Calculated properties

| Crystal | Space group | Case | measured | Theory | Volume [Å³ per atom] |
|---|---|---|---|---|---|
| fluorite-type cobalt disilicide | - | - | volume = 12.87 Å³/atom (diffraction) | DFT-LDA | 12 |
| Fe3CoNi2 | P4/mmm | - | - | GGA-PBEsol | 11 |
| α-GeTe | R3m | at 1 GPa | GeTe (Fm-3m) at ambient pressure: volume = 27.27 Å³/atom (diffraction) | HSE | 27 |
| AlBNP | Pmm2 | -2.4% [001] uniaxial strain | - | OFR2 | 11 |
| BaLaCu2Ge2 | P-3m1 | - | - | GGA-PBEsol | 23 |
| AgCuPS4 | I-4 | biaxial ε_∥ = -4.5%, (001) plane | - | GGA-PBEsol | 20 |
| InAl2Sn | Fm-3m | - | - | DFT-LDA | 21 |
| LuCoIrGe2 | I-4m2 | - | - | r2SCAN+SOC | 16 |